MACE-MPA-0 (machine-learned potential) run on WIr3Co2 in C2/m, -0.75% uniaxial strain along [001] finished: mean atomic volume = 14 Å³/atom
PBEsol run on monoclinic Ga2SSe2 in C2/m, no. 12 finished: mean atomic volume = 21 Å³/atom
PET-OMAD-S (machine-learned potential) run on rhombohedral Pb2Rh3S2 in R-3m, no. 166 finished: mean atomic volume = 18 Å³/atom
PET-OMAD-S (machine-learned potential) run on monoclinic InNbO8P2 in C2/m, no. 12 finished: mean atomic volume = 16 Å³/atom
r2SCAN+SOC run on TaW2Ru in Fm-3m finished: mean atomic volume = 16 Å³/atom
PET-OMat-S (machine-learned potential) run on Cu6AgAuZn4 in I4/mmm finished: mean atomic volume = 14 Å³/atom
MACE-MPA-0 (machine-learned potential) run on tetragonal GeNbZr in I4/mmm, no. 139 finished: mean atomic volume = 19 Å³/atom
r2SCAN run on tetragonal Nb5V2 in I4/mmm, no. 139 finished: mean atomic volume = 17 Å³/atom
HSE06 run on Pt3Ni5Ge3Si5 in Cm, at 9 GPa finished: mean atomic volume = 13 Å³/atom
HSE06 run on orthorhombic Al3Au3ScZr2 in Amm2, no. 38 finished: mean atomic volume = 18 Å³/atom
rev-vdW-DF2 run on monoclinic S in C2/c, no. 15 finished: mean atomic volume = 25 Å³/atom; vs observed: S (Fddd): volume = 25.32 Å³/atom (diffraction)
rev-vdW-DF2 run on 1T-SnSe2 in P-3m1, -0.75% biaxial strain in the (10-10) plane finished: mean atomic volume = 26 Å³/atom; vs observed: unstrained SnSe2 (P-3m1): volume = 25.74 Å³/atom (diffraction)
PBEsol run on tetragonal CuO6Ta2 in P42/mnm, no. 136 finished: mean atomic volume = 11 Å³/atom
PET-OMat-S (machine-learned potential) run on orthorhombic Al2Cu12LiMg in Imm2, no. 44, +0.8% equibiaxial strain in (010) finished: mean atomic volume = 13 Å³/atom
CHGNet 0.3.0 (machine-learned potential) run on In4Al3P5As2 in R3m finished: mean atomic volume = 24 Å³/atom
PBEsol run on BaLaFeRuO6 in I-4 (remark: doubtful) finished: mean atomic volume = 12 Å³/atom
MACE-MPA-0 (machine-learned potential) run on monoclinic AlO4Ru in P21/c, no. 14 finished: mean atomic volume = 10 Å³/atom
PET-OMAD-S (machine-learned potential) run on trigonal Al4In2P5Sb in P3m1, no. 156 finished: mean atomic volume = 23 Å³/atom
r2SCAN run on moganite (O2Si) in C2/c, no. 15 finished: mean atomic volume = 13 Å³/atom; vs observed: volume = 12.67 Å³/atom (298 K, diffraction)
r2SCAN+SOC run on Ba3HfZr2As6 in C2/m finished: mean atomic volume = 27 Å³/atom
PET-MAD-S 1.6 (machine-learned potential) run on cubic Ga6Mg2N in Fm-3m, no. 225 finished: mean atomic volume = 18 Å³/atom
HSE12s run on monoclinic CuS2Y in C2/m, no. 12 finished: mean atomic volume = 21 Å³/atom; vs observed: CuS2Y (Pnma): volume = 21.06 Å³/atom (diffraction)
HSE06 run on orthorhombic B4VW in Pmmm, no. 47 finished: mean atomic volume = 8 Å³/atom
EAM (force field) run on triclinic Co3FePd in P-1, no. 2, +1.5% [010] uniaxial strain finished: mean atomic volume = 12 Å³/atom
PET-OMat-S (machine-learned potential) run on orthorhombic GeNb2Pd2Si in Pmc21, no. 26 finished: mean atomic volume = 16 Å³/atom
MACE-MPA-0 (machine-learned potential) run on BaCa2Cu2Si2 in R-3m finished: mean atomic volume = 27 Å³/atom
PBEsol run on monoclinic Gd2Mn2O7 in C2/m, no. 12 finished: mean atomic volume = 14 Å³/atom
MACE-MPA-0 (machine-learned potential) run on GaAl4As4Sb in Imm2, +1.5% biaxial strain in the (001) plane finished: mean atomic volume = 25 Å³/atom
PBEsol run on rhombohedral Au2Ga2HfMg2 in R-3m, no. 166 finished: mean atomic volume = 18 Å³/atom
r2SCAN run on rhombohedral Li4Zn3 in R-3m, no. 166, input structure in space group R-3m finished: mean atomic volume = 15 Å³/atom
PBEsol run on tetragonal MoTa6 in I4/mmm, no. 139, -3% equibiaxial strain in (110) finished: mean atomic volume = 17 Å³/atom
PET-OMat-S (machine-learned potential) run on orthorhombic Bi2S7Sr2 in Imma, no. 74 finished: mean atomic volume = 27 Å³/atom